When Cs5CuO2Se in P4/mmm, No. 123 is calculated with HSE06, the calculated energy band gap is 2.08 eV. When LiHSO4 in P1 is calculated with GW (G0W0@r²SCAN), the calculated energy band gap is 9.78 eV. We ran r²SCAN+U on lanthanum cobalt chromium oxide (La2CoCrO6) in P21/c, No. 14 and found that its calculated energy band gap is 1.62 eV. We ran HSE06 on strontium molybdenum oxide (Sr3MoO6) in R-3, No. 148 and found that its calculated energy band gap is 3.92 eV. We ran PBE on Gd4MgZn in P4/mmm and found that its calculated energy band gap is 0.00 eV. We ran r²SCAN+rVV10 on zirconium antimonide (Zr5Sb3) in P63/mcm, No. 193 and found that its calculated energy band gap is 0.00 eV. Measurements on it find a band gap of 0 eV (a metal, no gap). When Y3Au3Bi4 intermetallic in I-43d, No. 220 is calculated with HSE06, the calculated energy band gap is 0.71 eV. When cesium gold antimonide (CsAu2Sb) in I41/amd, No. 141 is calculated with HSE06, the calculated energy band gap is 1.49 eV. We ran DD-r²SCANH on lithium magnesium orthosilicate in I-42m, No. 121 and found that its calculated energy band gap is 9.02 eV. We ran r²SCAN+rVV10 on Cd3PCl3 in Pm-3m, No. 221 and found that its calculated energy band gap is 0.14 eV. In experiments on Cd3PCl3 (phase not stated), the optical gap is 2.7 eV (UV-visible absorption). When barium hafnium sulfide in P63/mmc, No. 194 is calculated with HSE06, the calculated energy band gap is 0.84 eV. We ran HSE06 on Tl2IBr in I41/amd, No. 141 and found that its calculated energy band gap is 2.72 eV. We ran HSE06 on ZnAuGaO3 in R3m and found that its calculated energy band gap is 0.91 eV. When MnMoO4·H2O in P-1, No. 2 is calculated with r²SCAN+U+rVV10, the calculated energy band gap is 2.93 eV. When CsPbSn intermetallic in I-4, No. 82 is calculated with HSE06, the calculated energy band gap is 0.61 eV. We ran r²SCAN+U on BeMnAl2O6 in Pmn21 and found that its calculated energy band gap is 2.51 eV. We ran GW (G0W0@r²SCAN) on Li2SiAs2 in Fdd2, No. 43 (start: r²SCAN) and found that its calculated energy band gap is 2.49 eV. When cesium holmium zinc selenide (CsHoZnSe3) in Cmcm, No. 63 is calculated with HSE06 (remark: 4f levels left out), the calculated energy band gap is 3.03 eV. We ran PBE on Cu3Au-type Pd3Sn and found that its calculated energy band gap is 0.00 eV. We ran HSE06 on cesium thallium selenide (CsTlSe2) in I4/mcm, No. 140 and found that its calculated energy band gap is 1.86 eV. We ran HSE06 on yttrium hafnium tantalum oxide (YHfTaO6) in P-1, No. 2 and found that its calculated energy band gap is 4.75 eV. We ran HSE06 on CaC2O5 in Fdd2, No. 43 and found that its calculated energy band gap is 7.10 eV. We ran r²SCANh on thortveitite-type Cd2As2O7 in C2/m and found that its calculated energy band gap is 3.52 eV. We ran evGW0 on Y(OH)F2·H2O in Pnma and found that its calculated energy band gap is 10.20 eV. When bismuth triborate in C2, No. 5 is calculated with DD-r²SCANH with spin-orbit coupling, the calculated energy band gap is 6.14 eV. Experiment gives it a band gap of 4.55 eV (single crystal). When calcium cadmium sulfide (Ca2CdS3) in P-3m1, No. 164 is calculated with HSE06, the calculated energy band gap is 3.76 eV. We ran r2SCAN on Li6PdBr8 in Pmmm and found that its calculated energy band gap is 0.75 eV. We ran HSE06 on magnesium uranium nitride (Mg3UN4) in I4/mmm, No. 139 and found that its calculated energy band gap is 2.67 eV. We ran r²SCAN+rVV10 on barium manganese nitride (BaMn2N2) in P-3m1, No. 164 and found that its calculated energy band gap is 0.00 eV. When molybdenum ruthenium boride (Mo2RuB2) in P4/mbm, No. 127 is calculated with r2SCAN, the calculated energy band gap is 0.00 eV. We ran HSE06 with spin-orbit coupling on CuHg2InSe4 in I-42m and found that its calculated energy band gap is 0.13 eV. We ran r2SCAN on gadolinium indium oxide (Gd4In2O9) in C2/m, No. 12 and found that its calculated energy band gap is 3.24 eV.